Within DFT (r2SCAN), Be3As2 (space group I41/acd) is found to have a ΔH_f of -0.17 eV atom⁻¹.

Within r2SCAN+D4, changchengite (BiIrS) is found to have a computed VBM–CBM gap of 0.98 eV.

TiTe3 (space group Cmcm) was studied in rev-vdW-DF2, where its computed VBM–CBM gap equals 0.00 eV.

Within r2SCAN+D4, PBr2Cl (space group P-1) is found to have a calculated density of 2.92 g/cm³.

Within DFT-PBE, Pb3I5Br (space group P-1) is found to have a net magnetization of 0.00 Bohr magnetons per atom.

Within DFT (r2SCAN), BaLaCrTcO6 (space group F-43m) is found to have a calculated density of 6.99 g/cm³, an E_hull (compound itself excluded from the hull) of 62 meV atom⁻¹ and an E_coh of 6.01 eV atom⁻¹.

Within r2SCAN+rVV10, HoSeF (space group Pnma) (remark: 4f moments left out) is found to have a net magnetization of 0.00 Bohr magnetons per atom.

LiFeNbO4 (space group Imm2) was studied in r2SCAN+U, where its volume per atom equals 11.0 Å³ per atom.

Within r2SCAN+rVV10, CsLuI2Cl2 (space group Cmcm) is found to have a computed VBM–CBM gap of 4.47 eV.

Within r2SCAN+rVV10, CaBi2Cl2 (space group R-3m) is found to have a calculated density of 5.36 g/cm³ and an E_coh of 3.60 eV atom⁻¹.

K2SiO3 (space group Cmc2_1) was studied in DFT-PBE, where its net magnetization equals 0.00 Bohr magnetons per atom.

Within DFT-PBE, CuAu-I-type MnPt is found to have a maximum magnetic moment on an individual atom of 3.68 Bohr magnetons, a saturation magnetic polarisation J_s of 0.00 T, a magnitude of the spin polarization at the Fermi level of 0.0 % and a lowest energy among non-FM spin configurations, referenced to FM of -310 meV per magnetic atom. In experiments on MnPt (P4/mmm), the ordered moment is 4.3 μB (powder, for Mn, 295 K, neutron diffraction).

PaSiAs (space group I4/mmm) was studied in r2SCAN+rVV10, where its volume per atom equals 20.9 Å³ per atom.

Na3AlP2 (space group Ibam) was studied in HSEsol, where its net magnetization equals 0.00 Bohr magnetons per atom.

α-ZrNCl (space group Pmmn) was studied in rev-vdW-DF2, where its calculated density equals 3.93 g/cm³ and its E_hull (compound itself excluded from the hull) equals 56 meV atom⁻¹.

Within DFT (r2SCAN), La2Ti3O9 (space group P4/mmm) is found to have a calculated density of 5.32 g/cm³, an E_hull (compound itself excluded from the hull) of 25 meV atom⁻¹ and an E_coh of 6.94 eV atom⁻¹.

Within DD-r2SCANH with spin-orbit coupling, Cs3Au3SbAs (space group R3m) is found to have a DD-r2SCANH minimum direct gap minus fundamental gap of 0.20 eV.

CsI (space group Cmcm) was studied in hybrid DFT (HSE06), where its net magnetization equals 0.00 Bohr magnetons per atom.

TmIr2B (space group P6_222) was studied in DFT-PBE, where its ΔH_f equals -0.70 eV atom⁻¹.

Within DFT (r2SCAN), ZrNi2Zn (space group Fm-3m) is found to have a volume per atom of 13.8 Å³ per atom.

FeCl3 (space group C2/m) was studied in r2SCAN+rVV10, where its calculated density equals 2.90 g/cm³, its E_hull (compound itself excluded from the hull) equals 41 meV atom⁻¹ and its E_coh equals 3.33 eV atom⁻¹. In the lab, FeCl3 (R-3) shows a cohesive energy of 3.05 eV per atom (heats of formation). In the lab, FeCl3 (hexagonal, R-3) shows a density of 2.9 g/cm³ (298 K).

Within PBEsol+DMFT at 600 K with U = 6.9 eV and a fixed double counting, paramagnetic, Co9Ni7H4 (space group R3m) (u: 6.9, double counting: fixed, kelvin: 600) is found to have a DMFT bandgap E_g in the PM phase of 0.0 eV, a DMFT mass enhancement 1/Z of 2.09, a γ_DMFT per f.u. of 201.6 mJ/(mol K²), a max. long-lived local moment m_z (DMFT, PM phase) of 0.87 Bohr magnetons and a largest instantaneous local magnetic moment along one axis from DMFT of 1.66 Bohr magnetons.

NiBe7C2 (space group I4/mmm) was studied in DFT (r2SCAN), where its shear modulus of elasticity equals 161 GPa and its Young's modulus of elasticity equals 375 GPa.

Sc3FeC4 (space group Immm) was studied in DFT-PBE, where its shear modulus of elasticity equals 122 GPa and its Young's modulus of elasticity equals 298 GPa.

MnTa2NbS8 (space group Pmm2) was studied in r2SCAN+rVV10, where its maximum magnetic moment on an individual atom equals 2.52 Bohr magnetons, its saturation magnetic polarisation J_s equals 0.00 T, its magnitude of the spin polarization at the Fermi level equals 0.0 % and its lowest energy among non-FM spin configurations, referenced to FM equals -76 meV per magnetic atom.

NbC2 (space group P6/mmm) was studied in DFT-PBE, where its calculated density equals 3.53 g/cm³, its E_hull (compound itself excluded from the hull) equals 1189 meV atom⁻¹, its E_coh equals 6.76 eV atom⁻¹ and its electronic DOS g(E_F) equals 0.39 per eV per atom.

Within a study of an altermagnet's splitting in HSE06 (with r2SCAN+rVV10's k-mesh correction), NiAs-type MnSe (space group P6_3/mmc) (remark: from a coarse k-mesh) is found to have an average altermagnetic splitting ⟨ΔE⟩ from HSE06 of 0.305 eV.

RbKNaTe3 (space group Amm2) was studied in r2SCAN+rVV10, where its calculated density equals 3.66 g/cm³, its E_hull (compound itself excluded from the hull) equals 68 meV atom⁻¹ and its E_coh equals 2.65 eV atom⁻¹.

K3Cu3As2 (space group R-3m) was studied in r2SCAN+rVV10, where its net magnetization equals 0.00 Bohr magnetons per atom.

Within r2SCAN+rVV10, KNaPb2Se3 (space group P-1) is found to have a ΔH_f of -0.90 eV atom⁻¹.

CaY2Ni3Sb3 (space group P3m1) was studied in DFT-PBE, where its volume per atom equals 21.8 Å³ per atom.

orthorhombic CuS (space group Cmcm) was studied in DFT-PBE, where its net magnetization equals 0.00 Bohr magnetons per atom.